PBE0@PBE predicts that K2ZnZrO4 in F-43m (at 3 GPa) has a computed smallest direct gap of 4.426 eV.
Experimentally, unstrained In0.5Ga0.5P (CuPt-ordered, R3m) has a band gap of 1.8 eV (298 K, spontaneously ordered sample, approximate value). HSE06@PBE predicts that CuPt-ordered In0.5Ga0.5P in R3m (under biaxial strain of +3% in the (0001) plane) has a computed smallest direct gap of 1.029 eV.
HSE06@PBE predicts that hexagonal WO2 in P6_3/mmc has a computed smallest direct gap of 2.321 eV.
In the lab, GaP0.8As0.2 (alloy, F-43m) shows a smallest direct gap of 2.44 eV (polycrystal, 1e+17 carriers per cm³, 300 K, electroreflectance). revPBE+D3(BJ) predicts that rhombohedral ordered GaP0.8As0.2 in R3m (uniaxial strain ε = +0.8% along [1-100]) has a computed smallest direct gap of 1.319 eV.
mBJ gives rhombohedral AlGa2InO6 in R3 a computed smallest direct gap of 4.407 eV.
DFT-PBE predicts that monoclinic ordered Sn0.75Si0.25O2 in C2 has a computed smallest direct gap of 2.096 eV.
GW (G0W0 from PBE) predicts that monoclinic Ga3PAsSb in Cm has a computed smallest direct gap of 0.933 eV.
HSE06@PBE gives monoclinic Al2GaIn3N6 in Cm (-3% strain along [100], no Poisson relaxation) a computed smallest direct gap of 1.834 eV.
Experimentally, unstrained ZrO2 (monoclinic, P21/c) has a smallest direct gap of 5.3 eV (electron energy loss spectroscopy). DFT-HSE06 predicts that orthorhombic ZrO2 in Pca2_1 (under biaxial strain of +2% in the (100) plane) has a computed smallest direct gap of 5.605 eV.
In experiments on unstrained In0.8Ga0.2P (alloy, F-43m), the band gap is 1.54 eV (single crystal, 300 K, direct, absorption). HSE06@PBE predicts that orthorhombic ordered In0.8Ga0.2P in Imm2 (uniaxial strain ε = -2.4% along [001]) has a computed smallest direct gap of 1.383 eV.
HSE03 gives sperrylite (PtAs2) a computed smallest direct gap of 1.191 eV.
MS2 predicts that Bi2O2Se in I4/mmm has a computed smallest direct gap of 1.572 eV.
DFT-HSE06 gives monoclinic NbHfNO3 in P2_1 a computed smallest direct gap of 3.901 eV.
WC predicts that Pb2TiSnO6 in Pmm2 (+1.5% biaxial strain in the (100) plane) has a computed smallest direct gap of 1.708 eV.
DFT-HSE06 predicts that TiOF2 in P4/mmm (at 4.5 GPa) has a computed smallest direct gap of 3.881 eV.
Measurements on unstrained HfO2 (phase not stated) find a smallest direct gap of 5.9 eV. DFT-PBE gives orthorhombic HfO2 in Pca2_1 (under biaxial strain of -2% in the (001) plane) a computed smallest direct gap of 4.475 eV.